Calculated properties

KAg3ZrSe3S (R3m) / HSE06 / atomic volume: 29.8 Å³ per atom
FeRh2In (Fm-3m, cubic) / MACE-MPA-0 (machine-learned potential) / atomic volume: 15.4 Å³ per atom
ordered Sr2CaSn0.5Ge0.5Te4 (C2/m, monoclinic) / r2SCAN / atomic volume: 34.6 Å³ per atom
YNiSiN (P4/nmm, tetragonal) / r2SCAN+rVV10 / atomic volume: 13.4 Å³ per atom
K2AcBiTe4 (P2/m, monoclinic) / SCAN / atomic volume: 39.3 Å³ per atom
Sr2VN3 (C2/c, monoclinic) / PBEsol / atomic volume: 15.7 Å³ per atom
Cd3ZnS3Te (P3m1) / r2SCAN / atomic volume: 26.1 Å³ per atom
RhPtAl2 (P4/mmm) / r2SCAN / atomic volume: 13.8 Å³ per atom
Sc3Rh (Pnma, orthorhombic) / r2SCAN / atomic volume: 21.3 Å³ per atom
Ta4Nb5 (P-3m1, trigonal) / r2SCAN / atomic volume: 18.0 Å³ per atom
Mg2SeTe (R-3m) / PBEsol+D4 / atomic volume: 22.5 Å³ per atom
LaYGa2O6 (R32, rhombohedral) / rSCAN / atomic volume: 11.5 Å³ per atom
Ag2Ga2SeTe3 (C2) / AM05 / atomic volume: 29.4 Å³ per atom
SmMoO4 (I41/amd, tetragonal) / r2SCAN / atomic volume: 15.8 Å³ per atom
ordered Mg0.5Cd0.5TiN2 (Pc, monoclinic) / PBEsol / atomic volume: 13.0 Å³ per atom
tetragonal AgGaS2 / LDA / atomic volume: 20.5 Å³ per atom; vs measured: volume = 21.15 Å³/atom (diffraction)
ordered Sr0.5Ca0.5Cl2 (Cmmm, orthorhombic) / SCAN+rVV10 / atomic volume: 30.4 Å³ per atom
La2O3 (R-3c, rhombohedral) / r2SCAN+D4 / atomic volume: 17.5 Å³ per atom; vs measured: La2O3 (Ia-3): volume = 18.62 Å³/atom (diffraction)
GaIn4P2Sb3 (Cm) / PBEsol / atomic volume: 29.6 Å³ per atom
cubic ReO3 / r2SCAN / atomic volume: 13.3 Å³ per atom; vs measured: volume = 13.02 Å³/atom (diffraction)
YScInN3 (P4/nmm, tetragonal) / HSE06 / atomic volume: 12.9 Å³ per atom
ScPtSn (F-43m) / PET-OMat-S (machine-learned potential) / atomic volume: 22.2 Å³ per atom; vs measured: ScPtSn (P-62c): volume = 19.13 Å³/atom (diffraction)
ordered Ge0.5Sn0.5Se0.125S0.375Te0.5 (Pm, monoclinic) / PET-OMAD-S (machine-learned potential) / atomic volume: 25.3 Å³ per atom
Ba2SrAlO (P4/mmm, tetragonal) / PBEsol / atomic volume: 29.7 Å³ per atom
Y3AgAl3Ge2 (P-62m) / PBEsol / atomic volume: 19.9 Å³ per atom
Y2ScIn3Se6 (C2/m, monoclinic) / PBEsol / atomic volume: 26.2 Å³ per atom
ScGaN2 (C2/m) / PET-OMAD-S (machine-learned potential) / atomic volume: 10.4 Å³ per atom
ordered Sc2SiTe0.5Se0.5 (P2/m, monoclinic) / r2SCAN / atomic volume: 21.9 Å³ per atom
TaNb2W6Al3 (Immm) / PBEsol / atomic volume: 15.8 Å³ per atom
ScVSb (Pnma, orthorhombic) / r2SCAN / atomic volume: 19.4 Å³ per atom
NaO (P63/mmc) / PBEsol / atomic volume: 12.4 Å³ per atom; vs measured: NaO (P-62m): volume = 12.48 Å³/atom (diffraction)
InGa3Al2P3Sb2As (P1, triclinic) / PBEsol / atomic volume: 24.1 Å³ per atom